Simulation summary

DFT (PBEsol) gives Hf5BN4 (I4/m) a shear modulus of 179 GPa and a modulus of elasticity in tension of 436 GPa.
the study of adsorption in HSE06 (starting from r²SCAN+rVV10's structures) predicts that the (10-11) surface of Cu2FeSn3S8 (R-3m) has an E_ads of CO (HSE06) of -0.47 eV.
hybrid DFT (HSE06) gives PtZr₃C (Cmcm) an average volume per atom of 18 Å^3/atom.
DFT (r2SCAN) predicts that Bi2InNbO7 (Imma) has a shear modulus of 71 GPa and a modulus of elasticity in tension of 185 GPa.
r²SCAN+rVV10 predicts that MoYB₄ (Pbam) has a mass density of 5.98 g cm⁻³, an E_compound − E_competing phases of -42 meV atom⁻¹ and a crystal binding energy relative to isolated atoms of 6.59 eV atom⁻¹.
r²SCAN+rVV10 predicts that Ag2ZnSnS4 (I-42m) has an elongation of the equilibrium crystal shape of 1, a Wulff shape flatness of 1.15, a surface area fraction of the dominant form on the equilibrium crystal shape of 19 %, a weighted surface energy γ̄ (Wulff shape) of 0.61 J m-2, a formation energy E_f of 5 nm NPs of -0.359 eV atom⁻¹ and a particle sphericity from the Wulff construction of 0.96.
a learned potential, in random cells that it relaxed and DFT didn't gives AlCuTm (P6̄2m) (pair: Al Cu) an ordering energy from a machine-learning potential, with cells relaxed by the potential rather than by DFT of 102 meV atom⁻¹.
r²SCAN+rVV10 predicts that SbAsTe₃ (C2/m) has a mass density of 6.12 g cm⁻³, an E_compound − E_competing phases of 16 meV atom⁻¹ and a crystal binding energy relative to isolated atoms of 2.73 eV atom⁻¹.
DFT (r2SCAN) gives LaKO₂ (R3̄m) a mass density of 4.69 g cm⁻³, an E_compound − E_competing phases of -112 meV atom⁻¹ and a crystal binding energy relative to isolated atoms of 5.48 eV atom⁻¹. In experiments on it, the density is 4.68 g/cm³ (α-NaFeO2 type, powder, directly measured, not X-ray density).
the study of doping limits (r²SCAN, against HSE06's band edges) predicts that SnN2 (Pa-3) has an n-type dopability limit below the conduction-band minimum (CBM) of 0.32 eV, a p-type pinning energy relative to the VBM of -0.43 eV and a lower of the n-type and p-type doping limits of -0.43 eV.
DFT (r2SCAN) predicts that La3Co4Si4 (I-43m) has a mass density of 6.50 g cm⁻³, an E_compound − E_competing phases of 45 meV atom⁻¹, a crystal binding energy relative to isolated atoms of 5.09 eV atom⁻¹ and a DOS(EF) of 0.42 per eV per atom.
DFT (PBEsol) predicts that the (10-11) surface of Sc2MgO (R-3m) has a work function Φ of 3.4 eV.
r²SCAN+rVV10 gives LiBiS2 (R-3m) a ΔEf of -0.9 eV atom⁻¹.
r²SCAN+rVV10 gives TaMo (Cmmm) a mass density of 13.89 g cm⁻³, an E_compound − E_competing phases of 94 meV atom⁻¹, a crystal binding energy relative to isolated atoms of 7.28 eV atom⁻¹ and a DOS(EF) of 0.69 per eV per atom.
r²SCAN+rVV10 gives the (001) surface of Sn3SbSe6 (P21/m) a surface formation energy of 0.2 J m-2.
the study of a defect (r²SCAN, against HSE06's band edges) gives the point defect Coᵢ in Cu₂Mg₂Ca₃P₄ (P3̄m1) an E_form (mid-gap Fermi level, growth conditions favoring the defect) of 2.26 eV and an interstitial E_f at EF = Eg/2 (elemental chemical potential) of 2.26 eV.
HSE06 (on a learned potential's structures, which DFT didn't relax again where its forces were small, with any size correction from that potential's own relaxations, and in HSE06's lattice) gives TaZn₂N₃ (Cmc2₁) an Em (Cu_i, lowest-barrier path, HSE06) of 0.18 eV.
r²SCAN+rVV10 gives the (001) face of Bi₄Ni₂Mg (Cmcm) (treated as non-magnetic) a surface formation energy of 0.3 J m-2.
DFT (r2SCAN) gives GaNiTa₄ (I422) a ΔEf of -0.3 eV atom⁻¹.
G₀W₀@r²SCAN gives AlLiSe₂ (Pna2₁) (atoms: as cut) a bandgap calculated with G0W0 of 5.06 eV. Experimentally, it has a band gap of 3.6 eV (powder, optical band gap).
the RPA on formation and cohesion (on r²SCAN's orbitals) gives BaGe (Cmcm) an E_f (RPA) of -0.66 eV atom⁻¹ and a cohesive energy E_coh from ACFDT-RPA of 3.49 eV atom⁻¹.
DFT (r2SCAN) predicts that Nb5W2 (R-3m) has a shear modulus of 45 GPa and a modulus of elasticity in tension of 127 GPa.
hybrid DFT (HSE06) gives GeAs₄Te₇ (P3̄m1) a calculated min. direct gap of 0.44 eV and a calculated band-gap energy (incl. SOC) of 0.05 eV.
r²SCAN+D4 predicts that α-GaGeTe has a calculated bandgap of 0.0 eV.
DFT (r2SCAN) gives ZnLi₆O₄ (P4₂/nmc) an ε∞ (r2SCAN) of 2.97.
r²SCAN+rVV10 gives cubic Na₃SbSe₄ (I4̄3m) a compression modulus of 24 GPa.
DFT (r2SCAN) predicts that the (201̄) face of Al₇Mg₂ (C2/m) has a work function Φ of 3.9 eV.
DFT (r2SCAN) predicts that the (100) face of TiZn₂O₄ (Pnma) has a surface formation energy of 0.9 J m-2.
DFT (r2SCAN) predicts that TaSe (R3̄m) has an average volume per atom of 22 Å^3/atom.
the study of a defect (r²SCAN, against HSE06's band edges) predicts that the point defect Hᵢ in GeSi₇ (P4̄3m) has an E_form (mid-gap Fermi level, growth conditions favoring the defect) of 2.06 eV.
DFT (r2SCAN) predicts that Ru₂La₅ (C2/c) has a shear modulus of 14 GPa and a modulus of elasticity in tension of 38 GPa.
r²SCAN+rVV10 predicts that Nb₂TiUO₁₀ (Fddd) has an average volume per atom of 13 Å^3/atom. As measured, Nb2TiUO10 (Fddd) has a volume of 13.14 Å³/atom (diffraction).